Task: estimate the HSE result for Pd₅Co (Cmmm).
Answer: N(E) within ~0.2 eV of EF 0.398 states/eV per atom, spin polarisation near the Fermi level -50.12 % and max. atomic spin moment ms 2.599 μ_B

Q: What does r²SCAN give for 21R-SiC (ε = +3.6% along [11̄00], all other strain components zero)?
A: The computed Eg (direct) is 3.251 eV.
In experiments on unstrained SiC (3C, F-43m), the smallest direct gap is 6.0 eV (298 K).

Q: What does PET-MAD-S 1.6 (machine-learned potential) give for Sr2Mg2Ag4AlIn3 (Cm)?
A: The bulk modulus is 48 GPa.

Q: What does PET-OMat-S (machine-learned potential) give for GaNiPtZr (P6̄m2)?
A: The frequency of the lowest Γ-point optical mode (negative values denote imaginary frequencies) is 71.95 cm^-1.

Q: What does r²SCAN give for BiCs₂OF₅ (I4mm) (remark: doubtful: two programs disagree under PBEsol)?
A: The cell parameter along the c axis is 9.610 Å.

Q: What does r2SCAN0 give for PbHfO₄ (Pmmm) (constrained to the HfSnO₄ lattice)?
A: The computed band gap Eg is 3.57 eV.

Task: estimate the GGA-PBEsol result for Zn₃Rh₆NbHf₂ (Immm).
Answer: bulk modulus 212 GPa

Task: estimate the r2SCAN+SOC result for Cu₃BaSi (R3m).
Answer: heat of formation -0.11 eV/atom

Task: estimate the PET-OMat-S (machine-learned potential) result for IrRh₃ (Pm3̄m) (ε = +3% along [001], all other strain components zero).
Answer: elastic strain energy 16.08 meV atom⁻¹ and uniaxial stress (tension positive) 11.82 GPa

Task: estimate the HSE06+BSE result for ZrSnGe₂O₇ (C2).
Answer: binding energy of the first direct exciton 0.509 eV, optical gap (lowest bright exciton) 3.643 eV and refractive index at 589 nm including excitonic effects 2.264

Task: estimate the GGA-PBEsol result for PtV₃Hf₂ (R3̄m).
Answer: bulk resistivity at room temperature 43.9 μΩ-cm

Q: What does WC give for GaAgGeSe₄ (I4̄)?
A: The V/N is 25.2 Å^3/atom.

Q: What does LDA give for YLaRbKTeS₃ (Pm)?
A: The V/N is 28.8 Å^3/atom.

Q: What does r²SCAN give for FeTe (P6₃/mmc)?
A: The total magnetic moment per atom is 1.41 Bohr magnetons per atom.

Task: estimate the AFQMC result for KRbS₅ (Cm).
Answer: cohesive energy per atom 3.093 eV/atom

Task: estimate the HSE result for L21 MnCo₂Sb (at 1.5 GPa) (remark: without LO-TO splitting).
Answer: maximum zone-center phonon frequency (no LO-TO splitting) 241 cm^-1

Task: estimate the GGA-PBEsol result for AlGaScN₃ (I4mm).
Answer: frequency of the lowest Γ-point optical mode (negative values denote imaginary frequencies) 140.5 cm^-1

Task: estimate the GGA-PBEsol result for Hf₂Ba₃O₇ (I4/mmm) (biaxial ε∥ = +0.75%, (100) plane) (remark: without LO-TO splitting).
Answer: maximum zone-center phonon frequency (no LO-TO splitting) 655 cm^-1

Q: What does PBEsol+U give for AgPtNaGe₂ (I4̄m2)?
A: The V/N is 19.3 Å^3/atom.

Q: What does PET-OMAD-S+D3(BJ) (machine-learned potential) give for Ti2Sn3S7Se3 (P3m1) (-0.75% uniaxial strain along [11-20]) (remark: doubtful)?
A: The V/N is 20.2 Å^3/atom.

Task: estimate the SCAN result for RbKSeS (P3m1).
Answer: hole eff. mass (directional harmonic avg.) 2.005 m₀

Q: What does PET-MAD-S 1.6 (machine-learned potential) give for CdCa₂Se₂F₂ (P4̄m2)?
A: The heat of formation is -2.67 eV/atom.

Task: estimate the r2SCAN+SOC result for NaCaLaBr6 (P3) (-2.25% biaxial strain in the (11-20) plane).
Answer: V/N 27.8 Å^3/atom

Task: estimate the GLLB-SC result for SnSi₅ (I4̄m2).
Answer: computed Eg (direct) 0.646 eV

Task: estimate the PET-MAD-S 1.6 (machine-learned potential) result for NaInS2 (P3m1).
Answer: V/N 23.2 Å^3/atom
Experiment gives NaInS2 (R-3m) a volume of 20.76 Å³/atom (diffraction).

Q: What does PET-OMat-S (machine-learned potential) give for GaIr₂Mg (P4/mmm)?
A: The V/N is 14.5 Å^3/atom.

Task: estimate the r²SCAN result for ordered Mg₀.₇₅Zn₀.₂₅O (Pm).
Answer: V/N 11.8 Å^3/atom

Task: estimate the LDA result for MgZr₂ScN (P4/mmm) (constrained to the ScZr₂ZnN lattice).
Answer: N(E) within ~0.2 eV of EF 0.442 states/eV per atom

Task: estimate the HSE result for GaHfCo₂ (P4/mmm) (biaxial ε∥ = -1.5%, (001) plane).
Answer: computed band gap Eg 0.00 eV

Q: What does GGA-PBEsol give for GaZn5 (P-3m1)?
A: The D_calc is 7.463 g/cm^3, the mean NN distance is 2.674 Å, the lattice parameter a is 2.812 Å, the cell parameter along the c axis is 12.88 Å and the mean distance d_avg of the 12 nearest atoms from the Zn site is 2.747 Å.

Q: What does GGA-PBEsol give for L12 Rh₃Ti (uniaxial strain ε = -1.5% along [001])?
A: The V/N is 13.6 Å^3/atom.
Experiment gives unstrained Rh3Ti (Pm-3m) a volume of 13.96 Å³/atom (diffraction).

Task: estimate the PBEsol+D3(BJ) result for Li₃BrI₂ (Imm2).
Answer: mean high-frequency relative permittivity 3.108 and static refractive index n(0) averaged over directions 1.763